Calculated properties

* Na2GeO3 in Cmc2_1: r2SCAN, at 300 K with vibrations equilibrium volume at 300 K (r2SCAN + phonons) 14.02 Å³/atom [observed: volume 13.78 Å³/atom (diffraction)]
* LuPuO4 in R-3m: r2SCAN, at 300 K with vibrations equilibrium volume at 300 K (r2SCAN + phonons) 12.39 Å³/atom
* LaIrO3 in Pnma: r2SCAN, at 300 K with vibrations equilibrium volume at 300 K (r2SCAN + phonons) 12.85 Å³/atom
* CuV2O6 in P2_1/c: r2SCAN, at 300 K with vibrations equilibrium volume at 300 K (r2SCAN + phonons) 13.01 Å³/atom
* SmTa26C27 in P-3m1: r2SCAN, at 300 K with vibrations equilibrium volume at 300 K (r2SCAN + phonons) 11.38 Å³/atom
* Ba3Y2O6 in R-3c: r2SCAN, at 300 K with vibrations equilibrium volume at 300 K (r2SCAN + phonons) 18.14 Å³/atom
* BaRh2Sb2 in C2/c: r2SCAN+rVV10, at 300 K with vibrations equilibrium volume at 300 K (r2SCAN + phonons) 24.84 Å³/atom
* Sc2MoSi2 in P4/mbm: r2SCAN, at 300 K with vibrations equilibrium volume at 300 K (r2SCAN + phonons) 17.32 Å³/atom